- Na2LiBi (P63/mmc), on the lattice of Na2LiSb: vdW-DF3-opt1 calculated band gap 0.17 eV
- Ca3AuAl3Ge2 (P-62m): AM05 calculated band gap 0.00 eV
- Pd5Sn (C2/m): WC calculated band gap 0.00 eV
- Cu3AsS4 (I-42m): r2SCAN+rVV10 calculated band gap 0.00 eV [measured: band gap = 1.2 eV]
- RbK2Cl3 (P-3m1): GW (G0W0 from HSE06) calculated band gap 8.37 eV
- CaBePH (P3m1): DFT-HSE06 calculated band gap 1.80 eV
- MgZn4S3Se2 (R3m): MGGAC calculated band gap 2.83 eV
- MgTlAsCl6 (P312): RS-DDH calculated band gap 4.92 eV
- Ni3Ag3Sn2 (P-6m2): DFT-HSE06 calculated band gap 0.00 eV
- Ga2AlAsSb2 (P3m1), on the lattice of Ga2AlPSb2: LAK (remark: doubtful: so small a gap may close between the k-points) calculated band gap 0.02 eV
- CaAl2As2 (R-3m): GW (G0W0 from r2SCAN) calculated band gap 1.07 eV
- Pt5S3Se5Te2 (P3m1), at 4 GPa: HSE06+D3(BJ) calculated band gap 0.00 eV
- InGa3P2As2 (Pm): PBEsol+D3(BJ) calculated band gap 0.33 eV
- orthorhombic perovskite yttrium indium oxide, +0.75% shear strain between [001] and [010]: HISS calculated band gap 5.19 eV [measured: unstrained YInO3 (P63cm): band gap = 3.8 eV (powder, diffuse reflectance edge)]
- BaLaFeO4 (I4mm): DFT-r2SCAN calculated band gap 0.00 eV
- NaBiSeTe (R3m): mBEEF calculated band gap 1.47 eV